Simulation summary

| Compound | Symmetry | Case | Functional | Remark | Result | experiment |
|---|---|---|---|---|---|---|
| orthorhombic ordered Si0.5Ge0.5(010) | Amm2, no. 38 | 13.9 Å thick hydrogen-passivated film | r2SCAN | - | ionization energy 4.6 eV | - |
| triclinic Al4W | P1, no. 1 | neutral Al monovacancy (V_Al) (site 1 of 7), W-rich limit, 30-atom supercell | PBEsol | doubtful: it relaxed to a cell whose proportions differ from the given one's by over 8% | E_form 2.9 eV | - |
| CoFe | - | (100) film, about 8 Å thick, with Pt for the outermost Fe | r2SCAN | - | density of states N(E) averaged over approximately EF ± 0.2 eV 0.689 states/eV per atom; largest on-site spin moment 3.064 μ_B | - |
| rhombohedral Pd3Pb2As | R-3m, no. 166 | neutral antisite Pb on the Pd sublattice (Pb_Pd), 24-atom supercell, referenced to the pure elements | AM05 | doubtful: it includes the strain energy of another functional's geometry | E_form 0.8 eV | - |
| MoWGe2Si2 | - | film, in (100) orientation,, ≈8-Å-thick layer with the outermost Ge substituted by Hf, indices in the ordered crystal's lattice basis | LDA | - | work function φ 3.1 eV | - |
| monoclinic Bi2Sb2S3Te3 | Cm, no. 8 | two-dimensional crystal, 2 layers thick | PBE+D3(BJ) | doubtful | ionization energy 5.2 eV | - |
| TaGe2 | Fddd | (001) surface, 6.7 Å film | PET-MAD-S 1.6 (machine-learned potential) | - | γ_surf 1.7 J/m2 | - |
| TiCrC2 | R-3m | - | PBE | doubtful | C13 161.5 GPa; C33 543.1 GPa; C44 212.4 GPa; Poisson's ratio (Voigt–Reuss–Hill average) 0.221; polycrystalline longitudinal sound velocity 9.916 km/s; vt (polycrystal) 5.932 km/s | - |
| hafnium diselenide | - | two-dimensional crystal | PBEsol | - | length of lattice vector a 3.616 Å; average nearest-neighbor distance ⟨dNN⟩ 2.677 Å; separation of the outermost nuclei along the surface normal 3.353 Å; mean separation ⟨d⟩ between selenium and its 3 closest neighbors 2.677 Å | - |
| FeCo2Ni4 | R-3m | - | PBEsol | - | density of states N(E) averaged over approximately EF ± 0.2 eV 1.081 states/eV per atom; near-EF spin polarization -66.56 %; largest on-site spin moment 2.412 μ_B | - |
| TaNb2P3 | P-6m2 | neutral P vacancy (next to 3 Nb and 3 Ta), 24-atom cell, from the pure elements | LAK | doubtful: it includes the strain energy of another functional's geometry | E_form 4.0 eV | - |
| BaCP2 | R-3m | (10-10) surface, 9.0 Å film | PBEsol | - | average nearest-neighbor distance ⟨dNN⟩ 1.960 Å; z_max − z_min of the slab's atomic positions 8.403 Å; shortest interatomic distance d_min 1.630 Å | - |
| tetragonal LaSi2NbO8(100) | I-4m2, no. 119 | thickness t = 3.4 Å | PBEsol | - | γ_surf 0.8 J/m2 | - |
| MgAu2Al | P63/mmc | (10-10) surface, 11.5 Å film | PBE | - | γ_surf 1.3 J/m2 | - |
| monoclinic ordered Ga0.5Al0.5N | Cm, no. 8 | Zn on the Ga site (Zn_Ga) (site 1 of 3), 1 in every 9 substituted | r2SCAN | - | ΔE_sub 2.8 eV | - |
| monoclinic Ga2InAs3 | Cm, no. 8 | neutral antisite Ga on the In sublattice (Ga_In), biaxially strained by +0.8% in the (10-10) plane ({211} in cubic notation), cell of 24 atoms, elemental reference states | MACE-MPA-0 (machine-learned potential) | - | E_form -0.3 eV | - |
| CsCl | Pm-3m | Br substituting for Cl, 1 in 16 | PBEsol | doubtful: it includes the strain energy of another functional's geometry | ΔE_sub 0.2 eV | - |
| Pt2HfS6 | - | two-dimensional crystal | PBE | - | ionization energy 6.2 eV | - |
| tungsten disulfide | - | neutral antisite W on the S sublattice (W_S) in a sheet, 36-site supercell | PBE | - | separation of the outermost nuclei along the surface normal 3.503 Å; mean radial shift ⟨Δr⟩ of the defect's first neighbours (negative if inward) 0.019 Å; maximum displacement of a host atom from its unrelaxed position 0.097 Å | - |
| rhombohedral PtNi | R-3m, no. 166 | - | PBEsol | - | density of states N(E) averaged over approximately EF ± 0.2 eV 1.467 states/eV per atom; average vF 3.348 10⁵ m/s; near-EF spin polarization -63.89 %; largest on-site spin moment 0.766 μ_B | Ni0.5Pt0.5 (alloy, Fm-3m): ordered moment = 0.28 μB (for Ni, magnetic diffuse neutron scattering) |
| orthorhombic AlInMgO4 | Imma, no. 74 | Zn on the Al site (Zn_Al), 1 in every 4 substituted | SCAN | - | calculated largest gap near EF 2.843 eV; calculated highest occupied to lowest unoccupied eigenvalue gap 0.000 eV | - |
| Pb5S4Te | I4/m | (110) surface, 6.7 Å film | PBEsol | - | average nearest-neighbor distance ⟨dNN⟩ 2.736 Å; z_max − z_min of the slab's atomic positions 5.120 Å; shortest interatomic distance d_min 2.681 Å | - |
| rock-salt AgCl | Fm-3m | (110) surface, 15.4 Å film | PBEsol | - | ionization energy 5.5 eV | AgCl (Fm-3m): ionisation energy = 7.55 eV (UPS) |
| orthorhombic Ti2S3O | Amm2, no. 38 | - | PBEsol | doubtful: the cell and its end members may not have kept one structure | alloy formation enthalpy from the P42/mnm parent compounds TiO2 and TiS2 33.60 meV/atom | - |
| orthorhombic NbRuO4 | Cmmm, no. 65 | Cl on the O site (Cl_O) (next to 2 Nb and 1 Ru), 1 in every 16 substituted | PBEsol | - | ΔE_sub 2.2 eV | - |
| monoclinic Al4GeO8 | C2/m, no. 12 | - | LAK | - | directionally averaged hole effective mass (harmonic mean) 4.851 m0 | - |
| ordered FeSe0.25S0.75 | - | two-dimensional crystal | PET-OMat-S (machine-learned potential) | doubtful: the cell and its end members may not have kept one structure | ΔE_mix vs. isostructural 2D FeS and 2D FeSe -2.227 meV/atom | - |
| tetragonal ditantalum silicide(101) | I4/mcm, no. 140 | thickness t = 9.8 Å | LDA | - | work function φ 4.0 eV | - |
| monoclinic HfGeSn4N8 | Pm, no. 6 | - | AM05 | doubtful: it includes the strain energy of another functional's geometry | alloy formation enthalpy from the P21/m parent compounds GeSn2N4 and HfSn2N4 26.74 meV/atom | - |
| monoclinic ordered Sn0.1Ge0.9 | Cm, no. 8 | Si on the Ge site (Si_Ge) (site 8 of 9), 1 in every 27 substituted | PBEsol | - | length of lattice vector a 7.051 Å; b-axis lattice constant 4.071 Å; lattice parameter c 16.82 Å; average bond length at the dopant site (4 nearest neighbors) 2.433 Å; relative change in mean atomic volume -0.471 % | - |
| Pb2SnTiO6 | R3m | neutral Sn-on-Pb antisite (site 1 of 2), 30-atom cell, from the pure elements | revPBE | - | E_form 0.4 eV | - |
| orthorhombic MnLaSi2(001) | Cmcm, no. 63 | thickness t = 8.1 Å | PBE | - | work function φ 3.6 eV | - |